According to PBE, MgZn2S2Se (space group P3m1) (at 1 GPa) has a volume per atom of 22 Å3/atom.
According to r2SCAN, Zr3C2 (space group P63/mmc) has a volume per atom of 16 Å3/atom.
According to LDA, In2PAs (space group P-4m2) (+1% biaxial strain in the (100) plane) has a volume per atom of 26 Å3/atom.
According to PET-MAD-S 1.6 (machine-learned potential), Cd₄SSe₂Te (space group P3m1, No. 156) (P3m1 order with 10% unlike pairs) has a volume per atom of 29 Å3/atom.
According to PET-OMat-S (machine-learned potential), CuCoAl₂ (space group P4/mmm, No. 123) has a volume per atom of 12 Å3/atom.
According to PBE+U, K₂Mn₂CoO₄ (space group C2/c, No. 15) has a volume per atom of 16 Å3/atom.
At the PBEsol level, ScCu₂PS₂ (space group I4/mmm, No. 139) shows a volume per atom of 18 Å3/atom.
According to PBEsol, Ga₄TeSeS₂ (space group Fmm2, No. 42) has a volume per atom of 23 Å3/atom.
According to PBE, Ni₂AgSn (space group Fm3̄m, No. 225) (+1.6% biaxial strain in the (111) plane) has a volume per atom of 15 Å3/atom.
According to rev-vdW-DF2, Bi3SbTe6 (space group Pm) (+1.2% uniaxial strain along [100]) has a volume per atom of 34 Å3/atom.
At the r2SCAN level, iron diboride (space group Pnma, No. 62) shows a volume per atom of 7 Å3/atom. Experimentally, FeB2 (P6/mmm) has a volume of 8.12 Å³/atom (diffraction).
At the PBE+U level, GdCoSb (space group Pnma, No. 62) shows a volume per atom of 21 Å3/atom.